First-principles data

## MoSi2-type AlAu2 [I4/mmm]
EAM (force field) results
cell volume per atom: 17.4 A^3/atom

## Au5Cu [P4/mmm]
HSE06 results
cell volume per atom: 16.7 A^3/atom

## Ga4MgO7 [C2/c], under an applied pressure of 3 GPa
MACE-MPA-0+D3(BJ) (machine-learned potential) results
cell volume per atom: 12.1 A^3/atom

## MoPd [Pmma]
PBEsol results
cell volume per atom: 14.7 A^3/atom

## CaSrNI [R3m]
PET-MAD-S 1.6 (machine-learned potential) results
cell volume per atom: 24.9 A^3/atom

## AlAgS2 [P3m1], -1.6% biaxial strain parallel to (11-20)
HSE06 results
cell volume per atom: 18.0 A^3/atom
lab value: unstrained AlAgS2 (P3m1): volume = 18.14 Å³/atom (diffraction)

## HgCdS2 [P3m1]
LDA results
cell volume per atom: 24.2 A^3/atom

## Rh3Ta [R-3m]
r2SCAN results
cell volume per atom: 14.4 A^3/atom
lab value: Rh3Ta (Pm-3m): volume = 14.38 Å³/atom (diffraction)

## HfTiMoCu [P4mm]
TM results
cell volume per atom: 16.1 A^3/atom

## Mg3CdO4 [Cmmm]
vdW-DF-cx results
cell volume per atom: 10.7 A^3/atom

## TiZrHf2N4 [Pmmm]
MACE-MPA-0 (machine-learned potential) results
cell volume per atom: 11.3 A^3/atom

## CdRuF6 [R-3]
LDA results
cell volume per atom: 12.1 A^3/atom

## PbLi2Se3 [Imm2]
B3LYP results
cell volume per atom: 27.8 A^3/atom

## Sr6As3ICl2 [C2/m]
TM results
cell volume per atom: 32.2 A^3/atom

## Zr2Sn2PtS10 [P-3m1], at 1 GPa
rVV10 results
cell volume per atom: 21.9 A^3/atom

## Ni4CoFeTa2 [Cmmm]
EAM (force field) results
cell volume per atom: 12.0 A^3/atom